Computed values

Formula	Space group	observed	Method	Volume [Å³/atom]
GeSb₂Te₄	R3m, No. 160	-	rev-vdW-DF2	31.2
Ga₂In₄P₃As₃	Cm, No. 8	-	PET-MAD-S 1.6 (machine-learned potential)	25.1
ZrSnGeSiO8	Imm2	-	DFT (LDA)	10.2
Fe3Co2Al	P4/mmm	-	DFT-PBEsol	11.2
ordered Si₂.₅Ge₀.₅N₄	R3̄m, No. 166	-	DFT-PBE	8.7
bcc Sn	Im-3m	Sn (I41/amd): volume 27.06 Å³/atom (298 K, diffraction)	DFT-PBE	27.4
GaP	-	volume 20.24 Å³/atom (diffraction)	PBE+D3(BJ)	20.7
ordered Hg₀.₅Zn₀.₅S₀.₅Se₀.₅	P3m1, No. 156	-	DFT-PBEsol	23.8